| Crystal | Space group | Case | Functional | Remark | Result | measured |
|---|---|---|---|---|---|---|
| ScPb2NbO6 | #38 | - | PBE | - | low-frequency dielectric constant 43.2 | - |
| Ge3Si2C | #156 | (11-20)-oriented surface, 3.7-Å-thick slab | PBEsol | - | CBM depth below vacuum 4.39 eV | - |
| rhombohedral elemental antimony | #166 | (10-11)-oriented surface, 3.6-Å-thick slab | PBE | - | surface energy per unit area 0.21 J/m2 | - |
| orthorhombic NiGe | Pnma | (010) surface, 3.5 Å film | r2SCAN | - | WF 4.98 eV | - |
| NbS2Br2 | #2 | free-standing 2D crystal, layer count 1 | HSE06@PBE | - | computed energy gap 2.57 eV | - |
| SnS2 (tin(IV) sulfide) | - | bromine replacing sulfur in a sheet, 1 of 24 replaced | PBEsol | - | WF 5.34 eV | - |
| ordered Ga0.5Al0.5P | #156 | (11-20)-oriented surface, 5.8-Å-thick slab | HSE06@PBE | - | CBM depth below vacuum 4.25 eV | - |
| LuTe (lutetium monotelluride) | #194 | (11-20)-oriented surface, 10.0-Å-thick slab | rVV10 | - | N(E) within ~0.2 eV of E_F 0.700 states/eV per atom | - |
| Au2InGa2 | P63/mmc | - | PBE | - | lattice constant a 4.300 angstrom; lattice parameter c 13.16 angstrom; ρ 10.21 g cm⁻³; mean distance to the closest neighbouring atom 2.707 angstrom; minimum interatomic distance 2.661 angstrom | a = 4.21, c = 12.986 Å (single crystal, 293 K, single-crystal X-ray diffraction) |
| GaAl2 | - | (001) film, about 9 Å thick ({111} on the underlying cubic axes) | r2SCAN | - | N(E) within ~0.2 eV of E_F 0.418 states/eV per atom | - |
| ordered W0.5Mo0.5Te2 | #187 | - | rev-vdW-DF2 | - | Hill-averaged shear modulus G_H 32.03 GPa; VRH-averaged elastic modulus E 75.94 GPa; single-crystal elastic constant C11 129.6 GPa; single-crystal elastic constant C12 28.64 GPa | - |
| GaSb (gallium(III) antimonide) | - | tin replacing gallium, 1 of 16 replaced | PBE+D3(BJ) | - | computed gap between the highest occupied and lowest unoccupied levels 0.000 eV | - |
| Zr2CSi | #26 | - | r²SCAN+D3(BJ) | - | N(E) within ~0.4 eV of E_F 0.283 states/eV per atom | - |
| AlGa3P4 | P-43m | Cd substituting for Al, 1 in 4 | PBE | doubtful: it includes the strain energy of another functional's geometry | ΔE_sub 1.94 eV | - |
| ordered Sn0.5Ge0.5 | #186 | (11-20)-oriented surface, H-capped slab of thickness 8.6 Å | r2SCAN | - | CBM depth below vacuum 3.38 eV | - |
| WMoS2Te2 | P3m1 | V substituting for W, 1 in 4 | rVV10 | - | computed gap between the highest occupied and lowest unoccupied levels 0.000 eV | - |
| ordered Hf0.5Zr0.5Se2 | #164 | neutral selenium vacancy defect (next to 3 Hf), 24-atom host supercell, chemical potentials taken from the elemental phases | PBE | doubtful: it includes the strain energy of another functional's geometry | E_form 3.59 eV | - |
| CoAgAl | #156 | (11-20)-oriented surface, 4.2-Å-thick slab | PBE | - | mean distance to the closest neighbouring atom 2.480 angstrom; height difference between the highest and lowest nuclei in the film 2.978 angstrom; minimum interatomic distance 2.196 angstrom | - |
| Si2GeO6 | #5 | neutral interstitial hydrogen atom, supercell size: 36 atoms | PBE+D3(BJ) | - | computed largest energy gap near the Fermi level 2.469 eV; computed gap between the highest occupied and lowest unoccupied levels 0.877 eV | - |
| TaPO5 | P4/nmm | - | MACE-MPA-0 (machine-learned potential) | - | Hill-averaged shear modulus G_H 68.68 GPa; VRH-averaged elastic modulus E 173.3 GPa; single-crystal elastic constant C11 311.2 GPa; single-crystal elastic constant C12 53.42 GPa; single-crystal elastic constant C13 59.82 GPa; single-crystal elastic constant C33 165.1 GPa | - |
| Ti3Co3GeSi2 | P-62m | - | PBE | - | volume 13.3 Å³/atom | - |
| AgBiMo2O8 | #82 | lead replacing silver, 1 of 4 replaced | HSE06 | doubtful | total magnetization of the cell 1 Bohr magnetons | - |
| FeSi-type RhSn | - | (001)-oriented surface, 10.3-Å-thick slab | PBEsol | - | WF 4.47 eV | - |
| SiTe2 (silicon ditelluride) | #164 | free-standing 2D crystal, layer count 3 | LDA | - | energy of cleavage 0.20 J/m2 | - |